Simulation summary

compound	symmetry	system	functional	result	experiment
HfTi₃Si₄	Pm	neutral Si vacancy (VSi) (site 3 of 4), 32-atom supercell	PBEsol	electronic DOS in a window of about ±0.4 eV centered on the Fermi energy 0.532 states/eV per atom	-
(010)-oriented IrPtSi₂ surface	Pmc2₁	film 6.0 angstroms in thickness	PBEsol	average nearest-neighbour interatomic distance 2.322 Å; distance between the top and bottom atomic planes of the slab 5.994 Å; shortest interatomic distance d_min 2.301 Å	-
TiCoSi	P31m	neutral Co vacancy (VCo), 27-atom supercell, referenced to the pure elements	r2SCAN	defect formation enthalpy ΔHf 2.37 eV	-
tungsten disulfide	P6₃/mmc	-	HSE06@PBE	theoretical Eg (direct) 2.362 eV	smallest direct gap = 1.97 eV (spectroscopic ellipsometry)